Computed values

Al1 B1 Ba1 F2 O3 (P6_3/m, No. 176) by HSE06 -> theoretical least direct gap 8.52 eV [measured: Al1 B1 Ba1 F2 O3 (P-62c): optical gap 7.52 eV (UV absorption edge)]
Li8 O6 Pt1 (R-3, No. 148) by HSE06 -> theoretical least direct gap 4.02 eV
Ho1 O8 Rb1 S2 (P-3m1, No. 164) by HSE06 (remark: 4f levels left out) -> theoretical least direct gap 7.43 eV
Ag2HgP2 (Cmcm) by HSE06 -> theoretical least direct gap 0.61 eV
B1 O4 P1 (C222_1, No. 20) by PBE0 -> theoretical least direct gap 9.69 eV, density 2.79 g/cm³, energy above competing phases 18 meV/atom [measured: B1 O4 P1 (tetragonal, I-4): density 2.804 g/cm³ (X-ray density, grown by chemical transport)]
CsMgAuTe2 (Cmme) by HSE06 -> theoretical least direct gap 3.15 eV
Cu1 N2 Pa1 (R-3m, No. 166) by HSE06 -> theoretical least direct gap 2.96 eV
Hf1 Mg2 O4 (Imma, No. 74) by HSE06 -> theoretical least direct gap 6.00 eV
Ag1 Ba2 O6 Re1 (Fm-3m, No. 225) by PBE -> theoretical least direct gap 1.16 eV
B1 Cl2 Na1 O3 Zn2 (R32, No. 155) by HSE06 -> theoretical least direct gap 5.73 eV
Cu1 K1 Te1 (P6_3/mmc, No. 194) by HSE06 -> theoretical least direct gap 1.58 eV
behierite (TaBO4) by r²SCANh -> theoretical least direct gap 5.02 eV, density 8.06 g/cm³, energy above competing phases -75 meV/atom [measured: density 7.86 g/cm³ (behierite)]